{"compound": "CrCu₃TeSe₃", "space_group": "R3m", "method": "DFT-r2SCAN", "volume [Å³/atom]": 22.9}
{"compound": "ScAu₄In", "space_group": "Cmmm", "method": "BLYP", "volume [Å³/atom]": 20.2}
{"compound": "Nb₃B₄", "space_group": "Immm", "measured": "volume = 10.97 Å³/atom (diffraction)", "method": "r²SCAN+SOC", "volume [Å³/atom]": 10.5}
{"compound": "BiAsTe₂S", "space_group": "P2/m", "method": "r²SCAN+D3(BJ)", "volume [Å³/atom]": 29.0}
{"compound": "Ru4NiPd3P4", "space_group": "P-43m", "method": "DFT-HSE06", "volume [Å³/atom]": 13.7}
{"compound": "ordered Al₀.₂₅Ga₀.₇₅P₀.₇₅Sb₀.₂₅", "space_group": "P3m1", "method": "GFN1-xTB (tight binding)", "volume [Å³/atom]": 23.6}
{"compound": "BaScAu₂Ga₂", "space_group": "P3̄m1", "method": "WC", "volume [Å³/atom]": 22.7}
{"compound": "Mg₂PbSiBi₄", "space_group": "I4̄", "method": "HISS", "volume [Å³/atom]": 35.4}
{"compound": "CdHg₅S₂Se₄", "space_group": "P1", "method": "Stillinger-Weber (force field)", "volume [Å³/atom]": 27.0}
{"compound": "1T-PdSe2", "space_group": "P-3m1", "system": "-1% uniaxial strain along [0001]", "measured": "unstrained PdSe2 (Pbca): volume = 21.20 Å³/atom (diffraction)", "method": "MACE-MPA-0 (machine-learned potential)", "volume [Å³/atom]": 20.3}
{"compound": "Ta₉Sn₂Pb", "space_group": "C2/m", "system": "(100) biaxial strain, ε = -2.4%", "method": "HSE03+SOC", "volume [Å³/atom]": 18.4}
{"compound": "TaFePtPd", "space_group": "I4̄m2", "method": "mBEEF", "volume [Å³/atom]": 14.4}
{"compound": "Ga₇P₂As₄Sb", "space_group": "R3m", "method": "PET-OMAD-S (machine-learned potential)", "volume [Å³/atom]": 22.7}
{"compound": "TiAgAl₅", "space_group": "P4/mmm", "method": "SCAN", "volume [Å³/atom]": 16.7}
{"compound": "TaVSiC3", "space_group": "P3m1", "method": "PET-OMat-S (machine-learned potential)", "volume [Å³/atom]": 12.1}
{"compound": "MoAs", "space_group": "P-6m2", "method": "DFT-HSE06", "volume [Å³/atom]": 15.7}
{"compound": "Nb₂Ru₃In", "space_group": "P4/mmm", "method": "DFT-PBEsol", "volume [Å³/atom]": 15.7}
{"compound": "CaF2", "space_group": "Fm-3m", "measured": "volume = 13.50 Å³/atom (100 K, diffraction)", "method": "vdW-DF", "volume [Å³/atom]": 14.5}
{"compound": "Na₃MnH₆", "space_group": "R3̄", "method": "DFT-PBEsol", "volume [Å³/atom]": 10.5}
{"compound": "Sc₆Sn₂SiTe₃", "space_group": "C2/m", "system": "under 0.5 GPa pressure", "method": "DFT-HSE06", "volume [Å³/atom]": 24.6}
{"compound": "ZnGaAlSe₃Te", "space_group": "P1", "method": "DFT-PBEsol", "volume [Å³/atom]": 25.2}
{"compound": "bronze-phase titanium(IV) oxide", "measured": "TiO2 (P42/mnm): volume = 10.41 Å³/atom (diffraction)", "method": "rigid-ion Morse (force field)", "remark": "doubtful: it relaxed to a cell whose proportions differ from the given one's by over 8%", "volume [Å³/atom]": 12.3}
{"compound": "ordered Cs₀.₅Rb₁.₅Te", "space_group": "P4̄m2", "method": "DFT-r2SCAN", "volume [Å³/atom]": 54.2}
{"compound": "ordered In₀.₅Ga₀.₅SbP₂", "space_group": "Amm2", "method": "PET-OMat-S (machine-learned potential)", "volume [Å³/atom]": 22.2}
{"compound": "Mg2BN2I", "space_group": "C2/c", "method": "PBEsol+SOC", "volume [Å³/atom]": 16.3}
{"compound": "PdCuZn", "space_group": "I4mm", "method": "r²SCAN-L", "volume [Å³/atom]": 13.5}
{"compound": "BaSeI", "space_group": "Immm", "method": "DFT-PBEsol", "volume [Å³/atom]": 39.2}
{"compound": "ordered MgSnSe₁.₅Te₀.₅", "space_group": "Cm", "system": "(100) biaxial strain, ε = -2%", "method": "DFT-PBEsol", "volume [Å³/atom]": 24.3}
{"compound": "niobium gallium carbide", "space_group": "R3m", "method": "DFT-r2SCAN", "volume [Å³/atom]": 14.4}
{"compound": "ordered Sn₀.₁₂₅Ge₀.₁₂₅Si₀.₇₅", "space_group": "P4̄2m", "system": "(001) biaxial strain, ε = +1.2%", "method": "DFT-r2SCAN", "volume [Å³/atom]": 22.4}
{"compound": "KYSSe", "space_group": "R3m", "method": "MS1", "volume [Å³/atom]": 27.9}
{"compound": "MgPt₂In", "space_group": "I4/mmm", "system": "(001) biaxial strain, ε = +3%", "method": "DFT-HSE06", "volume [Å³/atom]": 16.8}